formula  space group  system  functional  remark  result  experimental value
wurtzite MgSe  P63mc  -  HSE06  -  a 4.229 Å; c-axis lattice parameter 6.813 Å  a = 4.145, c = 6.723 Å (hexagonal)
Cu2Sn3  R-3c  (0001) surface, 5.2 Å film  HISS  -  E$_{vac}$ − E$_F$ 3.98 eV  -
CsAcTe2  R-3m  Sb substituting for Te, 25% Sb  r2SCAN  doubtful: the cells may be in different spin or electronic states, so their differences needn't come from the stated change  doped-site bond distance d$_{avg}$, averaged over the 3 nearest neighbours 3.435 Å  -
FeSbSe(010)  P2$_1$/c  t$_{film}$ = 12.1 Å  PBEsol  -  valence band maximum below the vacuum level 4.76 eV  -
La2TaNbO8  C2  N substituting for O (site 1 of 4), 1 in 16  HSE06  doubtful: it includes the strain energy of another functional's geometry  substitutional energy 5.35 eV  -
As$_{14}$In$_2$Te$_{19}$  P1  far configuration  rVV10  doubtful  pair interaction energy E$_{int}$ (negative values indicate attraction) -0.160 eV  -
Sc$_7$CoBr$_{12}$  R$\bar{3}$  Se$_\text{Br}$ (site 1 of 2), 8.33% Se doping  HSE06  -  computed energy of the lowest unoccupied state relative to the highest occupied state 0.731 eV; total spin moment m$_s$ of the cell 1 μ_B; maximum site-projected spin moment 0.979 μ_B  -
Mg$_3$Pd  P6$_3$cm  -  r2SCAN+SOC  -  density of states N(E) averaged over approximately E$_F$ ± 0.4 eV 0.408 states/eV per atom  -
Y$_3$Pt$_4$Ge$_4$  C2/m  neutral Y$_\text{i}$, 33 atoms per supercell, pure elements as reference  vdW-DF2  doubtful: it includes the strain energy of another functional's geometry  formation energy 3.94 eV  -
U$_2$PN$_2$  P$\bar{3}$m1  -  PBEsol  -  magnetic moment 0.26 μB/atom  -
PoI4  P-1  Se substituting for I (2-fold site), 1 in 24  r2SCAN+D3(BJ)  -  substitutional energy 1.62 eV  -
WSSe  Pm  ultrathin sheet, 4L  HSE06+D3(BJ)  -  computed energy gap 1.56 eV  WSSe (P3m1): optical gap 1.84 eV (film, 1 layer, photoluminescence band centre)